rhombohedral Ba₂LaNbO₆ (R3̄) was studied in DFT-PBEsol, where its volume per atom equals 15.8 A^3/atom. Measurements on Ba2LaNbO6 (C2/m) find a volume of 16.10 Å³/atom (diffraction).
Within MACE-MPA-0 (machine-learned potential), TiCr5Ga2 (P-4m2) is found to have a c44 of 100.0 GPa, a Poisson's ratio (Voigt–Reuss–Hill average) of 0.250, an aggregate compressional wave velocity VP of 6.587 km s⁻¹, a vt (polycrystal) of 3.802 km s⁻¹ and a Debye characteristic temperature from elastic data of 537.8 K.
orthorhombic MgCd₂ZnSTe₃ (Amm2) was studied in DFT-r2SCAN, where its electron band mass equals 0.13 m₀.
trigonal Nb₄S₃Se₅ (P3m1) (+2.4% [11̄00] uniaxial strain, lateral dimensions fixed) was studied in r²SCAN+rVV10, where its calculated Eg equals 0.00 eV.
tetragonal Ba₁₀CaLa (I4/mmm) (biaxial ε∥ = -2%, (100) plane) was studied in MACE-MPA-0 (machine-learned potential) (remark: without LO-TO splitting), where its highest Γ-point phonon frequency equals 114 cm-1.
Within HSEsol, tetragonal Al₅P₂Sb₃ (I4̄m2) is found to have an electron band mass of 0.25 m₀.
Cd3ZnS2Te2 (P3m1) (at 6 GPa) was studied in r²SCANh, where its calculated lowest direct bandgap equals 1.145 eV.
Within DFT (LDA), orthorhombic YCoC₂ (Amm2) is found to have a calculated Eg of 0.00 eV.
Within r²SCAN+D3(BJ), monoclinic GaTaO₄ (C2/m) (remark: doubtful) is found to have an electron band mass of 1.50 m₀.
Within DFT-r2SCAN, tetragonal Cu₂YGaS₄ (I4̄) is found to have a lowest optical phonon frequency at Γ (imaginary shown as negative) of 63.51 cm-1.
monoclinic CsKCd₂SPo₂ (Cm) (biaxial ε∥ = +1.2%, (001) plane) was studied in DFT-HSE06, where its volume per atom equals 38.5 A^3/atom.
L12 HfPt₃ ((001) in-plane biaxial strain of -2.25%, no out-of-plane cell relaxation) was studied in DFT (LDA), where its mean density of states in a window of roughly ±0.2 eV centred on EF equals 0.085 states/eV per atom, its elastic strain energy equals 32.83 meV per atom and its ⟨σ∥⟩ (tension positive) equals -16.19 GPa.
trigonal Al₃PSb₂ (P3m1) (-0.8% strain applied along the [0001] axis) was studied in DFT-HSE06, where its calculated lowest direct bandgap equals 0.922 eV.
Mg2ScWO6 (R3) was studied in DFT-PBEsol, where its mean density of states in a window of roughly ±0.4 eV centred on EF equals 0.537 states/eV per atom, its GH equals 81.63 GPa, its modulus of elasticity (Hill average) equals 211.1 GPa, its c11 equals 287.2 GPa, its c12 equals 126.4 GPa and its c13 equals 111.0 GPa.
Within DFT-r2SCAN, monoclinic NaLiScMnSe₄ (P2/m) is found to have a ΔEf of -1.40 eV/atom.
Al4GaN5 (Immm) (-1.2% biaxial strain in the (001) plane) was studied in revPBE0+SOC, where its calculated Eg equals 5.45 eV.